Pb3Si2C (I-4m2) by DFT (PBE) -> enthalpy of formation 0.91 eV atom⁻¹
GaAl5P6 (Pm) by PET-MAD-S 1.6+D3(BJ) (machine-learned potential) -> mean atomic volume 20.2 Å^3/atom
GeC (P6_3/mmc), at 1.5 GPa by r2SCAN+D3(BJ) -> cell length a 3.204 Å, unit-cell parameter c 6.941 Å, density ρ 4.554 g/cm³, mean nearest-neighbour (NN) spacing 1.850 Å, minimum first-shell distance around Ge 1.850 Å, maximum first-shell Ge–neighbour separation r_max 1.850 Å
Cs2O (R-3m) by revPBE+D3(BJ) (remark: doubtful: it relaxed to a cell whose proportions differ from the given one's by over 8%) -> mean atomic volume 35.3 Å^3/atom [experiment: volume 33.10 Å³/atom (diffraction)]
WMoSe2Te2 (P3m1), (0001) in-plane biaxial strain of +1.5% by rVV10 -> cell length a 3.525 Å, unit-cell parameter c 27.22 Å, density ρ 7.856 g/cm³, mean nearest-neighbour (NN) spacing 2.669 Å, minimum first-shell distance around Mo 2.610 Å, maximum first-shell Mo–neighbour separation r_max 2.752 Å
CuInO2 (P-6m2) by DFT (PBEsol) -> avg. Fermi velocity v_F 2.549 10⁵ m/s, spin polarization ratio near the Fermi energy -41.69 %, largest single-site spin moment (m_max) 0.174 Bohr magnetons
1T-TaSe2 by rev-vdW-DF2 -> D(E) averaged from about 0.2 eV below to about 0.2 eV above E_F 0.516 states/eV per atom, avg. Fermi velocity v_F 5.301 10⁵ m/s
PtCu3Al8 (C222), -0.75% biaxial strain in the (001) plane by EAM (force field) -> strain energy E_s 0.347 meV atom⁻¹, mean in-plane stress σ_∥ (positive = tensile) -0.487 GPa
SnC3O8 (P3m1) by DFT (PBE) -> density ρ 2.191 g/cm³, mean nearest-neighbour (NN) spacing 1.369 Å, cell length a 4.726 Å, unit-cell parameter c 11.08 Å, mean C-site bond distance (CN = 4) 1.632 Å
CrPCl, sheet, +3% uniaxial strain in its plane, at right angles to a shortest lattice vector by HSEsol (remark: doubtful) -> ionization potential 6.95 eV
ZrW (Cmmm) by MACE-MPA-0 (machine-learned potential) -> Hill-averaged shear modulus G_H 51.52 GPa, Young's modulus E in the Hill approximation 141.9 GPa, Poisson's ratio (Hill) 0.377, longitudinal sound velocity v_l (polycrystalline) 4.632 km/s, polycrystalline transverse sound velocity 2.057 km/s, θ_D from the mean sound velocity 260.1 K
PbSnSTe (R3m), +2.4% biaxial strain in the (0001) plane by DFT (PBEsol) -> cell length a 4.414 Å, unit-cell parameter c 20.47 Å, density ρ 7.005 g/cm³, mean nearest-neighbour (NN) spacing 3.000 Å, minimum first-shell distance around Pb 2.988 Å, maximum first-shell Pb–neighbour separation r_max 3.220 Å